Simulation summary

According to PBE+D3(BJ), a 2D sheet of BiBr6Sb (space group R3) (1L) has an energy of formation of -0.8 eV/atom. Experiment gives C (cubic, Fd-3m) a transverse speed of sound of 12.31 km/s (298 K, quasi-isotropic). Experiment gives C (diamond, Fd-3m) a Poisson's ratio of 0.07 (CVD), a longitudinal speed of sound of 18.6 km/s and a Debye temperature of 2230 K (limit as T approaches 0 K). According to GGA-PBEsol, lonsdaleite (C) (space group P63/mmc) has an elastic constant C44 of 461.9 GPa, a Poisson's ratio (Hill average) of 0.077, a longitudinal speed of sound in a polycrystal of 18.12 km/s, a transverse speed of sound in a polycrystal of 12.27 km/s and an elastic Debye temperature of 2239 K. In experiments on bulk AlSb (zincblende, F-43m), the smallest direct gap is 2.3 eV (295 K, critical point E0, electroreflectance). According to GGA-PBEsol, the (10-10) surface of wurtzite AlSb (space group P63mc) (15.0 Å film) has a theoretical smallest direct gap of 1.021 eV. In the lab, NNbO (P21/c) shows a band gap of 2.1 eV (film). According to GGA-PBE, F substituting for O in baddeleyite-type NNbO (space group P21/c) (1 out of 8) has a theoretical widest gap near the Fermi level of 1.545 eV and a theoretical gap between filled and empty levels of 0.000 eV. At the LDA level, Li substituting for Au in NiCu2Au (space group P2/m) (12.5% Li) shows a lattice constant a of 4.400 Å, a lattice constant b of 2.621 Å, a lattice constant c of 8.507 Å, a mean distance from the doped site to its 12 nearest neighbours of 2.528 Å and a change in volume per atom of -1.621 %. At the r2SCAN+D4 level, the (11-20) surface of HgMgSeTe (space group R3m) (11.2 Å film) (remark: doubtful: it includes the strain energy of another functional's geometry) shows a surface energy of 0.3 J/m2. According to PBE+rVV10L, Al3La2O12ScY2 (space group P-4) has a hole mass (harmonic mean over directions) of 1.099 m_e. At the r²SCAN level, the (11-20) surface of CGa2O (space group P3m1) (d_slab = 10.0 Å) shows a theoretical band gap of 0.0 eV. According to SCAN, La substituting for Sr in SrPd2Ge2 (space group I4/mmm) (1 in 5) has a density of states within about 0.4 eV of the Fermi level of 0.530 states/eV per atom. According to LDA, the (001) surface of N3NbTi2 (space group I4/mmm) (d_slab = 19.2 Å) has a work function of 3.4 eV. According to HSE06@PBE, the (110) surface of Si2N2O (space group Cmc21) (9.4 Å film) has an ionization energy of 7.6 eV. At the LDA level, a 2D sheet of CdCl2-type nickelous iodide (1L) (remark: not the ground state) shows an ionization energy of 5.3 eV. At the PET-OMAD-S+D3(BJ) (machine-learned potential) level, a 2D sheet of beta-indium(II) selenide (1L) shows an energy of formation of -0.3 eV/atom. According to GGA-PBEsol, the (100) surface of cobalt monoboride (CoB) (space group Pnma) (d_slab = 7.6 Å) has a density of states within about 0.2 eV of the Fermi level of 0.695 states/eV per atom. According to LDA, the (11-20) surface of BInNSb (space group R3m) (d_slab = 7.2 Å) has a work function of 4.6 eV. According to GGA-PBEsol, O substituting for N (next to 3 Cr and 3 W) in W2MoCrN4 (space group P-3m1) (25% O) (remark: doubtful) has a lattice constant a of 2.815 Å, a lattice constant c of 11.41 Å, a mean distance from the doped site to its 6 nearest neighbours of 2.265 Å and a change in volume per atom of 2.844 %. At the GGA-PBEsol level, a neutral missing Ge atom (next to 1 Pd, 5 Pt and 2 Si) in Ge2PdPt3Si2 (space group Pm) (periodic cell with 32 atoms) shows a mean outward shift of the defect site's first shell of neighbours of -0.034 Å and a largest shift of a host atom of 0.123 Å. According to LDA, the (010) surface of TaW (space group Cmmm) (d_slab = 13.9 Å) has a density of states within about 0.2 eV of the Fermi level of 0.833 states/eV per atom. According to LDA, Mg substituting for Sb (site 2 of 3) in a sheet of BiS3Sb3Te3 (1 out of 6) (remark: doubtful) has a work function of 5.7 eV. According to GGA-PBE, wulfenite (lead molybdenum oxide) (space group I41/a) has a mean electron mass of 1.01 m_e. According to GGA-PBEsol, a neutral missing C atom (site 3 of 3) in ordered Ta0.8Nb0.2C (space group R-3m) (40-atom simulation cell, with respect to the elemental phases) has a defect formation energy of 0.6 eV. At the PW91 level, the (11-20) surface of AsSbSnZn (space group R3m) (d_slab = 10.6 Å) shows a theoretical smallest direct gap of 0.422 eV. At the GGA-PBE level, F3O2Ta2 (space group C2/c) shows a lattice constant a of 13.11 Å, a lattice constant b of 5.244 Å and a lattice constant c of 5.756 Å. According to GGA-PBEsol, a neutral missing F atom in rutile nickelous fluoride (periodic cell with 24 atoms) has a net spin moment of the cell of 0.943 μB and a largest spin moment on one atom of 1.560 μB. According to rev-vdW-DF2+U, the (0001) surface of corundum V2O3 (space group R-3c) (9.5 Å film) has a density of states within about 0.2 eV of the Fermi level of 0.386 states/eV per atom, a spin polarisation near the Fermi level of 100 % and a largest spin moment on one atom of 1.992 μB. At the GGA-PBE level, N8Pb3Si3 (space group C2) (remark: doubtful) shows a density of states within about 0.4 eV of the Fermi level of 0.045 states/eV per atom. According to r2SCAN+rVV10, a neutral native Bi interstitial in BiCl2CuS (space group Cmcm) (periodic cell with 30 atoms) (remark: doubtful) has a net spin moment of the cell of 0.276 μB and a largest spin moment on one atom of 0.110 μB. At the MACE-MPA-0 (machine-learned potential) level, P4Ta (space group P4/mmm) shows an energy of formation of -0.3 eV/atom. At the revPBE level, ordered TaAs0.5P0.5 (space group P-6m2) shows a theoretical band gap of 0.0 eV. According to GGA-PBE, the (010) surface of Hf3O8W (space group Cmmm) (d_slab = 6.9 Å) has a density of states within about 0.2 eV of the Fermi level of 0.519 states/eV per atom. Experimentally, ZrO2 (monoclinic, P21/c) has a mean surface energy of 2.9 J/m² (surface enthalpy, hydrated surface, averaged over facets, calorimetry on nanoparticles). At the PET-MAD-S 1.6 (machine-learned potential) level, the (010) surface of monoclinic zirconium(IV) oxide (d_slab = 5.2 Å) shows a surface energy of 2.5 J/m2. According to GGA-PBEsol, the (10-10) surface of MoPZr (space group P-62m) (d_slab = 6.0 Å) (remark: doubtful) has a density of states within about 0.2 eV of the Fermi level of 0.625 states/eV per atom.